Computed values

Within HSE06 hybrid DFT, As3Mo2 (space group P-6m2, #187) is found to have a calculated band gap of 0.00 eV.
The (110) surface of PdTa (space group P4/mmm, #123) (7.9 Å thick film) was studied in DFT-LDA, where its calculated band gap equals 0.00 eV.
The (001) surface of GeSi5 (space group P2/c, #13) (film thickness: 4.1 Å, termination: H) was studied in HSE06 hybrid DFT, where its calculated band gap equals 3.45 eV.
The (110) surface of AuGeZn (space group F-43m, #216) (8.6 Å thick film) was studied in r2SCAN+SOC, where its calculated band gap equals 0.00 eV.
Within HSE03, the (110) surface of RhSn4 (space group I4_1/acd, #142) (6.6 Å thick film) is found to have a calculated band gap of 0.00 eV.
The (100) surface of GaHf2In4 (space group P4/mbm, #127) (15.0 Å thick film) was studied in DFT-LDA, where its calculated band gap equals 0.00 eV.
Pb4S3Se2Sn4Te3 (space group Pm, #6) was studied in DFT-LDA (remark: doubtful: the gap is so narrow that the bands may be crossed or inverted), where its calculated band gap equals 0.05 eV.
A (100)-oriented slab of ordered Sc0.2In0.8N (thickness ≈ 7 Å, indexed as {310} in the underlying cubic cell) was studied in HSE06 hybrid DFT, where its calculated band gap equals 0.63 eV.
The (100) surface of AgGa2Sc2 (space group P4/mbm, #127) (10.1 Å thick film) was studied in vdW-DF3-opt2, where its calculated band gap equals 0.00 eV.
A free-standing 2D crystal of MoSe2Te2W (space group Cm, #8) (3L) was studied in r2SCAN+D3(BJ), where its calculated band gap equals 1.02 eV.
AlGe3Ni4Y2 (space group P-4m2, #115) was studied in HSE06 hybrid DFT, where its calculated band gap equals 0.00 eV.
KPtRbTe2 (space group Imm2, #44) was studied in HISS, where its calculated band gap equals 1.92 eV.
The (11-20) surface of MgHfSn2 (space group R-3m) (8.3 Å film) was studied in HSE06 hybrid DFT, where its calculated band gap equals 0.00 eV.
Within HSE06 hybrid DFT, HOSY (space group P2_1/m, #11) is found to have a calculated band gap of 3.72 eV.
Within PBEsol+DMFT, the (100) surface of Mn3Ni (space group I4/mmm) (3.5 Å film) is found to have a calculated band gap of 0.00 eV.
The (010) surface of AlIn2P3 (space group Cm, #8) (6.1 Å thick film) was studied in PBEsol+D3(BJ), where its calculated band gap equals 0.52 eV.
Within HSE12s+SOC, Al5RhRu4 (space group P4/mmm, #123) is found to have a calculated band gap of 0.00 eV.
The (101) surface of Y5PtAu4 (space group P4/mmm) (6.9 Å film) was studied in HSE06 hybrid DFT, where its calculated band gap equals 0.00 eV.
Within HSE06 hybrid DFT, the (10-10) surface of Zr6SiSb2 (space group P-62m) (6.5 Å film) is found to have a calculated band gap of 0.00 eV.
Co2La4Sn5 (space group C2/m, #12) was studied in SCAN+rVV10, where its calculated band gap equals 0.00 eV.
Within HSE03, the (110) surface of MgSb2Sn2 (space group Cmc2_1, #36) (9.1 Å thick film) is found to have a calculated band gap of 0.20 eV.
Within HSE06@PBE, valentinite (O3Sb2) is found to have a calculated band gap of 3.10 eV. When it is measured, the band gap is 3.32 eV (powder, UV-Vis diffuse reflectance).
LaPRhRuSi (space group C2, #5) was studied in r2SCAN meta-GGA, where its calculated band gap equals 0.00 eV.
Within r2SCAN meta-GGA, the (11-20) surface of LaAu2ZnAl2 (space group P-3m1) (4.4 Å film) is found to have a calculated band gap of 0.00 eV.
A sheet of Sb4Se5S was studied in HSE06@PBE, where its calculated band gap equals 1.33 eV.
MgNi3 (space group P6_3/mmc, #194) was studied in HSE06 hybrid DFT, where its calculated band gap equals 0.00 eV.
The (100) surface of ordered AlP0.4As0.6 (space group C2, #5) (8.8 Å thick film) was studied in HSE06 hybrid DFT, where its calculated band gap equals 0.77 eV.
Within DFT (PBEsol), Ga2NY4 (space group I4/mmm, #139) is found to have a calculated band gap of 0.00 eV.
NbPd8 (space group I4/mmm, #139) was studied in rev-vdW-DF2, where its calculated band gap equals 0.00 eV.
Within HSE06 hybrid DFT, ordered Cd0.75Mg0.25S (space group Cm, #8) is found to have a calculated band gap of 2.53 eV.
Within DFT-LDA, the (001) surface of CoCu3Sn6 (space group P21/c) (18.2 Å film) is found to have a calculated band gap of 0.00 eV.
Within r2SCAN meta-GGA, the (110) surface of HgMgTlY (space group F-43m, #216) (12.7 Å thick film) is found to have a calculated band gap of 0.00 eV.